| formula | symmetry | method | result | experiment |
|---|---|---|---|---|
| CeGa | No. 63 | DFT-PBE | largest site-resolved magnetic moment 0.79 μ_B; saturation magnetic polarisation J_s 0.24 T; magnitude of the spin polarisation P at the Fermi energy 82 %; energy of the lowest non-ferromagnetic order relative to the ferromagnetic state 3 meV per magnetic atom | - |
| Ag3F14V2 | No. 148 | r2SCAN+U | formation energy from the elements -2.25 eV per atom | - |
| Ba2NH (barium hydride nitride) | No. 166 | DFT-HSE06 | calculated E_gap 1.98 eV | - |
| 1T-zirconium(IV) telluride | - | r2SCAN+D4 | ρ 6.08 g/cm³; energy above the convex hull of competing phases -78 meV atom⁻¹; DOS(E_F) 0.17 per eV per atom | density = 6.38 g/cm³ |
| F12Fe3Rh | No. 167 | r2SCAN+U | largest site-resolved magnetic moment 4.07 μ_B; saturation magnetic polarisation J_s 0.00 T; energy of the lowest non-ferromagnetic order relative to the ferromagnetic state -83 meV per magnetic atom | - |
| CdSiTe4Zn | No. 82 | DFT-r2SCAN | ρ 5.37 g/cm³; energy above the convex hull of competing phases 32 meV atom⁻¹; cohesion energy 2.66 eV per atom | - |
| In2PtY | No. 63 | DFT-r2SCAN | average volume per atom 22.0 Å³/atom | - |
| FeF4 (iron(IV) fluoride) | No. 139 | r2SCAN+U | total magnetic moment per atom 0.00 μB per atom | - |
| ZrFe2P2 | Pnma | DFT-r2SCAN | total magnetic moment per atom 0.00 μB per atom | - |
| F5Fe2HgO | No. 119 | r2SCAN+U | ρ 4.95 g/cm³ | - |
| FK3Mn2P2 | No. 129 | DFT-r2SCAN | stabilization energy of the best altermagnetic state over the best non-altermagnetic state 0.0 meV per magnetic atom; mean altermagnetic band splitting 0.023 eV; maximum altermagnetic spin splitting 0.13 eV | - |
| Tl2O (dithallium oxide) | No. 166 | DFT-PBEsol | ρ 10.46 g/cm³ | density = 10.45 g/cm³ |
| Co3La4O10 | No. 42 | r2SCAN+U | average volume per atom 12.4 Å³/atom | - |
| HoO2Rb | No. 166 | DFT-PBE | average volume per atom 17.3 Å³/atom | volume = 16.76 Å³/atom (diffraction) |
| Ti3HgN | Pm-3m | DFT-PBE | average volume per atom 14.6 Å³/atom | - |
| P2S8Sr3 | No. 147 | DFT-r2SCAN | formation energy from the elements -1.37 eV per atom | - |